First-principles data

Cd3ZnS3Se (space group P3m1) by r²SCAN -> cell length a 4.102 Å, c 13.56 Å, theoretical density 4.854 g/cc, average distance from each atom to its closest neighbor 2.482 Å
tantalum phosphide TaP (space group #109) by r²SCAN -> cell length a 3.323 Å, c 11.40 Å, theoretical density 11.18 g/cc, average distance from each atom to its closest neighbor 2.525 Å [experiment: a = 3.319, c = 11.341 Å (NbAs type), density 11.143 g/cm³ (X-ray)]
ZrPS (space group P4/nmm) by r²SCAN -> cell length a 3.609 Å, c 7.842 Å, theoretical density 5.014 g/cc, average distance from each atom to its closest neighbor 2.656 Å
SrAl2O4 (space group Pnma) by r²SCAN -> cell length a 9.230 Å, b-axis length 2.906 Å, c 10.60 Å, theoretical density 4.803 g/cc, average distance from each atom to its closest neighbor 1.998 Å, smallest first-neighbour distance of strontium 2.432 Å
B4PAs2Sb (space group Pmm2) by r²SCAN -> cell length a 3.416 Å, b-axis length 3.419 Å, c 9.723 Å, theoretical density 5.058 g/cc, average distance from each atom to its closest neighbor 2.071 Å, smallest first-neighbour distance of phosphorus 2.013 Å
lutetium chromium oxide Lu2CrO6 (space group #121) by r²SCAN -> cell length a 3.983 Å, c 14.54 Å, theoretical density 7.170 g/cc, average distance from each atom to its closest neighbor 1.897 Å, smallest first-neighbour distance of lutetium 2.223 Å, maximum first-shell Lu–neighbour separation r_max 2.245 Å
Sn3Zn4GeN8 (space group #1), under 10 GPa by HSE06 -> cell length a 5.290 Å, b-axis length 5.648 Å, c 6.541 Å, theoretical density 6.816 g/cc, average distance from each atom to its closest neighbor 1.951 Å, smallest first-neighbour distance of germanium 1.840 Å
Mg-Y-Au-Cd compound MgYAu2Cd2 (space group #164), +1.5% equibiaxial strain in (0001) by r²SCAN -> cell length a 4.796 Å, c 6.485 Å, theoretical density 9.407 g/cc, average distance from each atom to its closest neighbor 2.904 Å, smallest first-neighbour distance of cadmium 2.779 Å, maximum first-shell Cd–neighbour separation r_max 3.448 Å
Zr-In compound Zr7In (space group #225) by r²SCAN -> cell length a 9.027 Å, theoretical density 6.802 g/cc, average distance from each atom to its closest neighbor 3.192 Å
B3N2As (space group #119), +0.75% axial strain in the [110] direction by r²SCAN -> cell length a 2.854 Å, c 12.13 Å, theoretical density 4.549 g/cc, average distance from each atom to its closest neighbor 1.710 Å, smallest first-neighbour distance of nitrogen 1.660 Å, maximum first-shell N–neighbour separation r_max 1.663 Å
β-cristobalite SiO2 (space group #122), -1% axial strain in the [110] direction by r²SCAN -> cell length a 4.934 Å, c 7.342 Å, theoretical density 2.233 g/cc, average distance from each atom to its closest neighbor 1.613 Å, smallest first-neighbour distance of silicon 1.613 Å, maximum first-shell Si–neighbour separation r_max 1.613 Å [experiment: unstrained SiO2 (amorphous): density 2.27 g/cm³ (300 K); unstrained SiO2 (β-cristobalite, I-42d): a = 5.07, c = 7.17 Å]
LuScTi4Co6 (space group I4/mmm) by r²SCAN -> cell length a 4.304 Å, c 18.61 Å, theoretical density 7.370 g/cc, average distance from each atom to its closest neighbor 2.594 Å, smallest first-neighbour distance of cobalt 2.532 Å, maximum first-shell Co–neighbour separation r_max 3.043 Å
1T-TiSe2 (space group #164), -2.4% axial strain in the [1-100] direction by r²SCAN+D3(BJ) -> cell length a 3.476 Å, c 6.078 Å, theoretical density 5.297 g/cc, average distance from each atom to its closest neighbor 2.525 Å, smallest first-neighbour distance of titanium 2.525 Å, maximum first-shell Ti–neighbour separation r_max 2.545 Å [experiment: unstrained TiSe2 (CdI2 type, P-3m1): a = 3.53, c = 6 Å; unstrained TiSe2 (hexagonal, P-3m1): density 5.26 g/cm³]
Hf-Zr-Zn-In compound HfZrZnIn (space group #139) by r²SCAN -> cell length a 4.331 Å, c 16.90 Å, theoretical density 9.429 g/cc, average distance from each atom to its closest neighbor 2.927 Å, smallest first-neighbour distance of indium 3.062 Å, maximum first-shell In–neighbour separation r_max 3.193 Å
V-Pd compound V5Pd (space group #65) by r²SCAN -> cell length a 4.376 Å, b-axis length 12.28 Å, c 3.000 Å, theoretical density 7.442 g/cc, average distance from each atom to its closest neighbor 2.498 Å
scandium telluride Sc2Te (space group #139), -1.5% equibiaxial strain in (001) by r²SCAN -> cell length a 4.049 Å, c 16.27 Å, theoretical density 5.419 g/cc, average distance from each atom to its closest neighbor 2.916 Å, smallest first-neighbour distance of scandium 2.863 Å, maximum first-shell Sc–neighbour separation r_max 3.016 Å
niobium phosphide NbP2 (space group #12), +0.5% equibiaxial strain in (001) by r²SCAN -> cell length a 8.917 Å, b-axis length 3.311 Å, c 7.547 Å, theoretical density 5.292 g/cc, average distance from each atom to its closest neighbor 2.466 Å, smallest first-neighbour distance of phosphorus 2.202 Å [experiment: unstrained NbP2 (C2/m): density 5.392 g/cm³ (X-ray)]
Sr3Ba3P3ICl2 (space group #8), -2.4% equibiaxial strain in (001) by HSE06 -> cell length a 7.734 Å, b-axis length 13.39 Å, c 8.221 Å, theoretical density 3.965 g/cc, average distance from each atom to its closest neighbor 3.081 Å, smallest first-neighbour distance of chlorine 3.300 Å
Mg-Ti-Ru-Ir compound MgTiRuIr (space group #216) by r²SCAN -> cell length a 6.149 Å, theoretical density 10.44 g/cc, average distance from each atom to its closest neighbor 2.662 Å, smallest first-neighbour distance of titanium 2.662 Å, maximum first-shell Ti–neighbour separation r_max 2.662 Å
calcium oxide CaO2 (space group #33) by HSE06 -> cell length a 7.078 Å, b-axis length 3.591 Å, c 5.895 Å, theoretical density 3.195 g/cc, average distance from each atom to its closest neighbor 1.768 Å [experiment: a = 7.103, b = 3.594, c = 5.926 Å (synchrotron powder X-ray diffraction, on the paper's own axes); CaO2 (I4/mmm): density 3.23 g/cm³]
CuLaOTe (space group #129) by r²SCAN -> cell length a 4.176 Å, c 9.378 Å, theoretical density 7.028 g/cc, average distance from each atom to its closest neighbor 2.524 Å [experiment: a = 4.178 Å (single crystal, 153 K, single-crystal X-ray diffraction)]
silver magnesium gallium oxide AgMg2GaO4 (space group #121) by HSE06 -> cell length a 4.829 Å, c 8.692 Å, theoretical density 4.754 g/cc, average distance from each atom to its closest neighbor 1.945 Å, smallest first-neighbour distance of oxygen 1.852 Å, maximum first-shell O–neighbour separation r_max 1.995 Å
RbHgScF6 (space group P312), -2.4% uniaxial strain along [11-20] by r²SCAN -> cell length a 5.938 Å, theoretical density 4.281 g/cc, average distance from each atom to its closest neighbor 2.145 Å, smallest first-neighbour distance of rubidium 2.825 Å, maximum first-shell Rb–neighbour separation r_max 2.848 Å, mean transverse normal strain 1.128 %
niobium tantalum silicide NbTaSi (space group #139) by r²SCAN -> cell length a 3.754 Å, c 14.20 Å, theoretical density 10.02 g/cc, average distance from each atom to its closest neighbor 2.630 Å, average distance d_avg from Ta to the 8 nearest atoms 2.685 Å